According to DFT-PBEsol, tetragonal Sr2HfNbO6 [I4/m] has a density of 6.837 g cm⁻³, an average nearest-neighbor distance ⟨dNN⟩ of 2.144 Å, a lattice constant a of 5.681 Å, a lattice parameter c of 8.166 Å and an average distance from the Nb site to its 6 nearest neighbors of 2.017 Å.
According to DFT-PBEsol, tetragonal ordered Cd0.6Hg0.4Se [I-4m2] has a density of 6.590 g cm⁻³, an average nearest-neighbor distance ⟨dNN⟩ of 2.645 Å, a lattice constant a of 4.328 Å, a lattice parameter c of 30.48 Å and an average distance from the Se site to its 4 nearest neighbors of 2.647 Å.
At the DFT-PBEsol level, half-Heusler IrMnSb [F-43m] (+1.2% uniaxial strain along [001]) shows a density of 11.14 g cm⁻³, an average nearest-neighbor distance ⟨dNN⟩ of 2.614 Å, a minimum first-shell distance around Sb of 2.614 Å, a distance from antimony to the furthest atom in its first coordination sphere of 2.614 Å and a mean transverse strain ε_trans of -0.459 %.
According to DFT-PBEsol, G-phase Ti6Ni16Ge7 (+3.6% biaxial strain in the (110) plane) has a density of 7.766 g cm⁻³, an average nearest-neighbor distance ⟨dNN⟩ of 2.387 Å, a minimum first-shell distance around Ti of 2.584 Å, a distance from titanium to the furthest atom in its first coordination sphere of 3.474 Å and a strain perpendicular to the (110) plane of -3.043 %.
At the DFT-PBEsol level, MoW3 [Fm-3m] (-2% biaxial strain in the (001) plane) shows a density of 17.70 g cm⁻³, an average nearest-neighbor distance ⟨dNN⟩ of 2.703 Å, a minimum first-shell distance around Mo of 2.703 Å, a distance from molybdenum to the furthest atom in its first coordination sphere of 2.703 Å and a strain perpendicular to the (001) plane of 1.558 %.
According to DFT-PBEsol, tetragonal Ga3NAs2 [I-4m2] has a density of 5.631 g cm⁻³, an average nearest-neighbor distance ⟨dNN⟩ of 2.243 Å, a lattice constant a of 3.751 Å, a lattice parameter c of 15.64 Å and an average distance from the N site to its 4 nearest neighbors of 2.098 Å.
According to DFT-PBE, Sn2CGe [Pmm2] has a density of 5.902 g cm⁻³, an average nearest-neighbor distance ⟨dNN⟩ of 2.259 Å, a lattice constant a of 3.246 Å, a b of 4.313 Å and an average first-shell bond length around the Sn site of 2.752 Å.
According to DFT-PBEsol, CuSbSe2 [P3m1] (remark: doubtful) has a density of 5.683 g cm⁻³ and a lattice constant a of 3.984 Å.
According to DFT (r2SCAN), orthorhombic Cs2PtI3F3 [Fmm2] has a density of 4.831 g cm⁻³, an average nearest-neighbor distance ⟨dNN⟩ of 2.500 Å, a b of 11.35 Å, a lattice parameter c of 11.88 Å and an average first-shell bond length around the I site of 2.662 Å.
At the DFT (r2SCAN) level, HfGeN2 [C2/m] shows a density of 9.150 g cm⁻³, an average nearest-neighbor distance ⟨dNN⟩ of 2.133 Å, a lattice constant a of 5.960 Å, a b of 9.543 Å, a lattice parameter c of 5.661 Å and a β (conventional cell) of 109.3 degrees.
At the DFT-PBEsol level, orthorhombic ordered PtSn0.5Si0.5 [Pmc2_1] shows a density of 12.82 g cm⁻³, an average nearest-neighbor distance ⟨dNN⟩ of 2.433 Å, a lattice constant a of 3.764 Å, a b of 6.360 Å, a lattice parameter c of 5.811 Å and an average distance from the Sn site to its 8 nearest neighbors of 2.828 Å.
In experiments on Co3ZnN (Pm-3m), a = 3.764 Å. At the DFT-PBE level, antiperovskite Co3ZnN shows a density of 8.112 g cm⁻³, an average nearest-neighbor distance ⟨dNN⟩ of 2.027 Å, a lattice constant a of 3.743 Å and an average distance from the Co site to its 2 nearest neighbors of 1.872 Å.
According to DFT-PBEsol, tetragonal Hg2MgS2Se [I-4m2] has a density of 6.167 g cm⁻³, an average nearest-neighbor distance ⟨dNN⟩ of 2.521 Å, a lattice constant a of 4.195 Å, a lattice parameter c of 17.40 Å and an average distance from the Mg site to its 4 nearest neighbors of 2.457 Å.
At the DFT (r2SCAN) level, orthorhombic Ta2VC3 [Immm] shows a density of 11.80 g cm⁻³, an average nearest-neighbor distance ⟨dNN⟩ of 2.170 Å, a lattice constant a of 3.100 Å, a b of 4.390 Å, a lattice parameter c of 9.284 Å and an average distance from the V site to its 6 nearest neighbors of 2.174 Å.
At the DFT (r2SCAN) level, monoclinic ScIn3O6 [Cm] shows a density of 6.221 g cm⁻³, an average nearest-neighbor distance ⟨dNN⟩ of 2.076 Å, a lattice constant a of 12.04 Å, a b of 3.263 Å, a lattice parameter c of 6.886 Å and a β (conventional cell) of 106.6 degrees.
According to DFT-PBE, rhombohedral Mg4Zn3O7 [R-3m] (R-3m order with 43% unlike pairs) has a density of 4.883 g cm⁻³, an average nearest-neighbor distance ⟨dNN⟩ of 2.132 Å, a lattice constant a of 3.036 Å and a lattice parameter c of 51.81 Å.